DFT results

AsO6PSc2 (R3m, No. 160) by rSCAN (remark: doubtful) -> average electron effective mass 2.42 mₑ
Co2La6Rh (11-20) surface (P-31m, No. 162), 7.0 Å thick by r²SCAN+rVV10 -> surface energy per unit area 0.98 J m-2
La2PTe (11-20) surface (R3m, No. 160), 12.7 Å thick by r2SCAN -> work function 2.73 eV
Ca2Cu2Sn (010) surface (C2/c, No. 15), 5.6 Å thick by r2SCAN -> mean NN distance 2.649 Å, extent of the slab's atomic coordinates along the surface normal 3.416 Å, separation of the closest pair of atoms 2.492 Å
Ag2RaSe4Sn (010) surface (I222, No. 23), 11.3 Å thick by BEEF-vdW -> theoretical band-gap energy 1.19 eV
SeSn6Te4 (C2, No. 5) by AM05 (remark: doubtful: it includes the strain energy of another functional's geometry) -> E_f -0.17 eV/atom
AgBaS2SeY (Cmcm, No. 63), Br(Se) center, 1 out of 6 by BLYP (remark: doubtful: it includes the strain energy of another functional's geometry) -> substitution energy E_sub 1.03 eV
Ta2SnO6 (C2/c) by HSE06 -> mean interatomic distance between tantalum and its 6 nearest neighbouring atoms 2.001 Å
AuHTe (P-1, No. 2), Bi(Te) center, 1 out of 12 by optB88-vdW -> substitution energy E_sub 0.65 eV
O3Sn2Zn (Pmn2_1, No. 31), V(O)⁰ center (next to 1 Sn and 2 Zn), supercell size: 24 atoms by r²SCAN+rVV10 -> mean outward NN displacement Δr around the defect -0.239 Å, maximum host-atom displacement 0.308 Å
1T-PtSe2 (P-3m1) by r²SCAN+D3(BJ) -> length of lattice vector a 3.734 Å, c lattice constant 5.189 Å, density ρ 9.356 g/cm^3, mean NN distance 2.514 Å, mean interatomic distance between selenium and its 3 nearest neighbouring atoms 2.514 Å; vs experiment: a = 3.728, c = 5.081 Å (1T), density = 9.53 g/cm³
BaSc4Al5 (P4/mmm), Sn substituting for Al (site 3 of 3), 1 in 20 by r2SCAN -> length of lattice vector a 3.515 Å, c lattice constant 17.73 Å, average distance from the impurity site to the 14 nearest atoms 3.184 Å, change in average atomic volume 0.956 %
In5As2Sb3 (Cm), (010) surface, 9.0 Å film by r2SCAN -> mean NN distance 2.692 Å, extent of the slab's atomic coordinates along the surface normal 7.583 Å, separation of the closest pair of atoms 2.621 Å
MgSc2Hf (P4/mmm), (110) surface, 11.3 Å film by r²SCAN+SOC -> work function 3.41 eV
NpAl4 (Imma) by PBEsol+D3(BJ) (remark: not the ground state) -> net magnetization 0.82 Bohr magnetons per atom
Al8FeRh2, (001)-cut slab, about 11 Å thick, orientation given in the ordered crystal's axes, with indium in place of the outermost aluminum by HISS (remark: doubtful) -> spin polarization ratio near the Fermi energy 11.83 %, largest local spin magnetic moment μ_spin 2.238 μB
F6In2Zr (C2/m, No. 12) by HSE06 -> separation of the closest pair of atoms 1.999 Å
Ti3MoC3 (Cmcm), (001) surface, 10.7 Å film by r2SCAN -> work function 4.18 eV
Cd5MgSe6 (R3, No. 146), Te(Se) center (site 2 of 4), 1 out of 12 by r2SCAN -> length of lattice vector a 7.522 Å, c lattice constant 21.26 Å, average distance from the impurity site to the 4 nearest atoms 2.801 Å, change in average atomic volume 1.717 %
Al2AuZr2 (100) surface (P4/mbm, No. 127), 16.4 Å thick by PBEsol -> surface energy per unit area 1.99 J m-2
SSeW (Pm, No. 6), two-dimensional crystal, number of layers: 1 by LDA -> harmonic mean of the directional hole effective masses 0.441 mₑ
L12 AgPt3 by AM05 -> near-Fermi-level density of states (DOS, window half-width ≈ 0.4 eV) 0.904 states/eV per atom
CuCdAlS3 (Cm), (010) surface, 5.7 Å film by r²SCAN+D3(BJ)-ATM -> ionization potential (IP) 5.28 eV
CoTi4Zr (P4/mmm, No. 123) by MACE-MPA-0 (machine-learned potential) -> K_0 129 GPa
BaPdSb2 (Cmcm, No. 63) by PBEsol -> volume per atom 27.4 A^3/atom
AsRh2SbZr2 (P-4m2, No. 115) by PET-MAD-S 1.6 (machine-learned potential) -> volume per atom 19.8 A^3/atom
SSe3TeZn5 (11-20) surface (R3m, No. 160), 8.0 Å thick by HSE12 -> CBM depth below vacuum 3.27 eV
CoFe3Mn (Cmmm, No. 65) by r2SCAN (remark: doubtful) -> volume per atom 12.1 A^3/atom
Mo5Nb (C2/m, No. 12) by PBEsol -> near-Fermi-level density of states (DOS, window half-width ≈ 0.4 eV) 0.589 states/eV per atom
HfP2Sb2Zr3 (11-20) surface (P3m1, No. 156), 9.5 Å thick by r2SCAN -> surface energy per unit area 1.60 J m-2
AgF3K (Pnma, No. 62) by PBEsol -> volume per atom 15.8 A^3/atom; vs experiment: volume = 16.09 Å³/atom (293 K, diffraction)
CoIr3Si2 (110) surface (Pmc2_1, No. 26), 3.5 Å thick by HSEsol (remark: doubtful: it includes the strain energy of another functional's geometry) -> surface energy per unit area 2.66 J m-2